Simulation summary

Q: What does r2SCAN+U give for monoclinic LiCuO2 in C2/c, #15?
A: The atomic volume is 9.1 A^3/atom.

Task: estimate the DFT (r2SCAN) result for tetragonal Zr2SnGeSbTe in P4mm, #99.
Answer: atomic volume 22.9 A^3/atom

Q: What does r2SCAN+rVV10 give for orthorhombic CaSc2O4 in Pnma, #62?
A: The atomic volume is 11.6 A^3/atom.
When it is measured, the volume is 12.20 Å³/atom (diffraction).

Q: What does DFT (r2SCAN) give for hexagonal NdB3N4 in P-62c, #190?
A: The atomic volume is 9.0 A^3/atom.

Q: What does DFT (r2SCAN) give for Mg16Ti15WO48 in P1 (no spin)?
A: The atomic volume is 10.2 A^3/atom.

Q: What does hybrid DFT (HSE06) give for Zn2SeS in P-4m2?
A: The atomic volume is 21.5 A^3/atom.

Q: What does r2SCAN+rVV10 give for orthorhombic Li3Ba2AgTe4 in Pmc21, #26?
A: The atomic volume is 29.0 A^3/atom.

Task: estimate the DFT (PBEsol) result for hexagonal Ni6AsSe2 in P-62m, #189.
Answer: atomic volume 12.4 A^3/atom